Q: What does HSE06 give for Pt$_{5}$Cd intermetallic (P4/mmm)?
A: The computed E$_{gap}$ is 0.00 eV.

Q: What does PET-MAD-S 1.6 (machine-learned potential) give for BaB$_{2}$SiTe$_{6}$ (P1)?
A: The arithmetic mean of the Voigt and Reuss shear moduli is 16.39 GPa, the E$_{Hill}$ is 41.43 GPa, the Poisson's ratio (Hill) is 0.264, the polycrystalline longitudinal sound velocity is 3.075 km/s, the polycrystalline shear wave velocity is 1.741 km/s and the Debye characteristic temperature from elastic data is 187.1 K.

Q: What does MACE-MPA-0+D3(BJ) (machine-learned potential) give for Sr$_{2}$Li$_{2}$MgO$_{2}$Se$_{2}$ (I4/mmm)?
A: The volume is 16.9 Å3/atom.

Task: estimate the HSE06+D3(BJ) result for In$_{3}$GaTe$_{2}$SeS (Cm) (+4.5% [001]/[010] shear strain).
Answer: computed smallest valence-to-conduction band gap at the same k-point 1.120 eV, elastic strain energy 4.686 meV per atom and σ$_{shear}$ 1.128 GPa

Task: estimate the HSE06+D3 result for sulfur (P3$_{2}$21).
Answer: volume 26.8 Å3/atom
In experiments on S (Fddd), the volume is 25.76 Å³/atom (298 K, diffraction).

Q: What does HISS give for HfRhPdSn intermetallic (F$\bar{4}$3m) (keeping the HfRhNiSn lattice)?
A: The min. optical phonon freq. at Γ (imag. as negative) is 89.44 cm^-1.

Task: estimate the optB88-vdW result for PdTe2 (Pnnm).
Answer: volume 27.1 Å3/atom
Measurements on PdTe2 (P-3m1) find a volume of 23.90 Å³/atom (113 K, diffraction).

Task: estimate the vdW-DF2 result for NaAlP2Se6 (C2).
Answer: arithmetic mean of the Voigt and Reuss shear moduli 11.03 GPa, E$_{Hill}$ 28.32 GPa and Poisson's ratio (Hill) 0.284

Q: What does r²SCAN give for orthorhombic SrCuO$_{2}$?
A: The min. optical phonon freq. at Γ (imag. as negative) is 83.59 cm^-1.

Q: What does PET-OMat-S (machine-learned potential) give for the lithium beryllium silicide Li$_{2}$BeSi (F$\bar{4}$3m)?
A: The min. optical phonon freq. at Γ (imag. as negative) is 322.3 cm^-1, the average lattice thermal conductivity at 300 K is 6.133 W m-1 K-1 and the Tr(κ$_{L}$)/3 at 300 K with zero isotopic mass variance is 6.246 W m-1 K-1.

Task: estimate the r²SCAN result for Cd$_{3}$HgS$_{2}$Se$_{2}$ (R3m) (+2% (10$\bar{1}$0) biaxial strain) (remark: without LO-TO splitting).
Answer: highest Γ-point phonon frequency 277 cm^-1

Q: What does SevenNet-l3i5 (machine-learned potential) give for Hg3Te2F2 (I213)?
A: The formation enthalpy is -0.77 eV/atom.

Task: estimate the B3LYP result for CN$_{6}$O (Pnma).
Answer: computed E$_{gap}$ 5.31 eV

Q: What does HSE06 give for AlPtCu$_{4}$ intermetallic (F$\bar{4}$3m) (keeping the MgPtCu$_{4}$ lattice)?
A: The computed E$_{gap}$ is 0.00 eV.

Q: What does r²SCAN give for RbCdSbBr3Cl3 (P1) (-1.6% uniaxial strain along [100])?
A: The elastic strain energy is 0.349 meV per atom and the tension-positive uniaxial stress is -0.206 GPa.

Task: estimate the r2SCAN+SOC result for TaAl intermetallic (P2$_{1}$3).
Answer: volume 17.1 Å3/atom

Task: estimate the HSE06 result for NiAu$_{2}$CuSn$_{2}$ intermetallic (Immm) (+0.75% [001] uniaxial strain).
Answer: volume 17.7 Å3/atom

Task: estimate the SCAN result for the zirconium ruthenium sulfide ZrRuS (F$\bar{4}$3m) (remark: doubtful: the gap is so narrow that the bands may be crossed or inverted).
Answer: computed E$_{gap}$ 0.07 eV

Task: estimate the LDA result for Ge$_{2}$SeTe (R3m).
Answer: incompressibility 44 GPa
In experiments on Ge2SeTe (alloy, R3m), the bulk modulus is 43 GPa (synchrotron powder XRD in a diamond anvil cell).

Q: What does SevenNet-l3i5 (machine-learned potential) give for NiPtH6 (R-3)?
A: The arithmetic mean of the Voigt and Reuss shear moduli is 15.51 GPa, the E$_{Hill}$ is 42.55 GPa, the C$_{11}$ is 75.70 GPa, the C$_{12}$ is 31.56 GPa, the C$_{13}$ is 54.96 GPa and the C$_{33}$ is 76.69 GPa.

Q: What does SevenNet-0 (machine-learned potential) give for Mo$_{3}$Ru$_{4}$Al intermetallic (Cmmm)?
A: The incompressibility is 269 GPa.

Q: What does r2SCAN-L give for Ga$_{4}$AlP$_{2}$N$_{2}$Sb (Imm2)?
A: The volume is 17.4 Å3/atom.

Task: estimate the LDA result for B$_{3}$PAsSb (Cm) (+0.8% [100] uniaxial strain).
Answer: computed E$_{gap}$ 0.60 eV

Task: estimate the HSE06 result for BaCa2MgO (P4/mmm).
Answer: volume 28.0 Å3/atom